| compound | space group | case | functional | result | experiment |
|---|---|---|---|---|---|
| HfSnS<sub>4</sub> | #65 | biaxial ε<sub>∥</sub> = -0.8%, (001) plane | r2SCAN | theoretical band gap 0.00 eV | - |
| MnO (manganese(II) oxide) | #119 | biaxial ε<sub>∥</sub> = -0.75%, (001) plane | LDA | V/N 11.3 Å3/atom | unstrained MnO (Fm-3m): volume 10.96 Å³/atom (diffraction) |
| In<sub>2</sub>Ga<sub>4</sub>AlN<sub>7</sub> | #44 | - | PET-OMat-S+D3(BJ) (machine-learned potential) | V/N 12.4 Å3/atom | - |
| WMoTe<sub>4</sub> | - | nanosheet | r2SCAN | a-axis length 3.498 Å; lattice parameter b 6.325 Å; nearest-neighbor distance averaged over all atoms 2.743 Å; z<sub>max</sub> − z<sub>min</sub> of the atomic positions 4.121 Å | - |